Computed values

PBEsol run on Y5Sc3As7P (R3m) finished: volume per atom = 22.1 Å^3/atom
PBEsol run on Sn4BiAsP (P21/m) finished: volume per atom = 25.8 Å^3/atom
r2SCAN run on ZrVNi4Ga2 (P4/mmm) finished: volume per atom = 12.9 Å^3/atom
LDA run on Fe12CoNi3 (Pm-3m) finished: volume per atom = 10.6 Å^3/atom
HSE06 run on Cu3Ta2O8 (P-1) (remark: not the ground state) finished: volume per atom = 11.7 Å^3/atom
BEEF-vdW run on Cu2ZnGeSe4 (Fmm2) finished: volume per atom = 23.2 Å^3/atom; vs experiment: Cu2ZnGeSe4 (I-42m): volume = 21.73 Å³/atom (diffraction)
SCAN run on Rb2PdH4 (I4/mmm) finished: volume per atom = 20.9 Å^3/atom; vs experiment: Rb2PdH4 (P42/mnm): volume = 20.60 Å³/atom (diffraction)
PET-OMAD-S (machine-learned potential) run on Sc2N (I41/amd) finished: volume per atom = 15.6 Å^3/atom
MEAM (force field) run on NiCu5 (C2/m) finished: volume per atom = 11.6 Å^3/atom
PET-OMAD-S (machine-learned potential) run on MoGe2 (Pnma) finished: volume per atom = 15.4 Å^3/atom; vs experiment: volume = 15.65 Å³/atom (diffraction)
MACE-MPA-0 (machine-learned potential) run on Ba2Cd (I4/mmm) finished: volume per atom = 46.8 Å^3/atom; vs experiment: volume = 46.23 Å³/atom (diffraction)
SevenNet-0 (machine-learned potential) run on Na2HgF4 (C2/m) finished: volume per atom = 15.7 Å^3/atom
HSE06 run on MgSnFeF6 (C2) finished: volume per atom = 14.4 Å^3/atom
r2SCAN run on LaIrAl2 (Cmcm) finished: volume per atom = 20.9 Å^3/atom
rVV10 run on P2WO8 (P-3m1) finished: volume per atom = 12.3 Å^3/atom
PBEsol run on Ti6Bi2P (P-62m) finished: volume per atom = 17.7 Å^3/atom
r2SCAN run on NaN3 (R-3m) finished: volume per atom = 14.3 Å^3/atom
SevenNet-l3i5 (machine-learned potential) run on FeCoPt2O6 (Cmmm) finished: volume per atom = 10.9 Å^3/atom
PBEsol run on Cs2CdNiF6 (Fm-3m) (remark: not the ground state) finished: volume per atom = 15.8 Å^3/atom
PET-OMAD-S (machine-learned potential) run on K2SrCr2O8 (R-3m) finished: volume per atom = 14.7 Å^3/atom
PBEsol run on ZnSnAsSb (Cc) finished: volume per atom = 27.8 Å^3/atom
PBEsol run on Ti6IrNi (Pm-3) finished: volume per atom = 14.8 Å^3/atom
r2SCAN run on CuAgCdSiTe4 (C2) finished: volume per atom = 29.7 Å^3/atom
PET-MAD-S 1.6 (machine-learned potential) run on InAlPSb (P3m1) finished: volume per atom = 27.5 Å^3/atom
PBEsol run on Y3Ag2Ga (P4/mmm) finished: volume per atom = 22.6 Å^3/atom
PBEsol run on Cs2NaLiSe2 (P-4m2) finished: volume per atom = 30.6 Å^3/atom
PBEsol run on Pb4Cd3Te2SSe4 (Cm) finished: volume per atom = 27.0 Å^3/atom
TM run on KRbCoF6 (F-43m) (remark: doubtful) finished: volume per atom = 14.9 Å^3/atom
r²SCAN+rVV10 run on ScHfRuCo (F-43m) finished: volume per atom = 15.7 Å^3/atom
optB88-vdW run on Ti2Co3Pt3 (R-3m) finished: volume per atom = 13.7 Å^3/atom
optB88-vdW run on Cs2AgAuBr3Cl3 (Fmm2) finished: volume per atom = 30.5 Å^3/atom
PET-OMat-S (machine-learned potential) run on RuCo2Ni (R3m) finished: volume per atom = 11.8 Å^3/atom